First-principles data

We ran TM on a neutral N vacancy (next to 1 Ga and 5 Sc) in Sc3GaN4 (space group Cmmm) (32-atom cell, from the pure elements) (remark: doubtful: it includes the strain energy of another functional's geometry) and found that its formation enthalpy is 3.47 eV.

As measured, undoped ScNbO4 (monoclinic wolframite-type, P2/c) has a band gap of 4.8 eV (powder, UV-vis diffuse reflectance). We ran HSE06 on a Mo-on-Nb substitution (Mo$_\text{Nb}$) in monoclinic wolframite ScNbO$_4$ (on 1 of 4 sublattice sites) and found that its calculated largest spacing between adjacent energy levels near the Fermi level is 2.165 eV, its calculated highest occupied to lowest unoccupied eigenvalue gap is 2.087 eV, its cell spin magnetic moment is 1 μ_B and its largest atomic spin magnetic moment is 0.551 μ_B.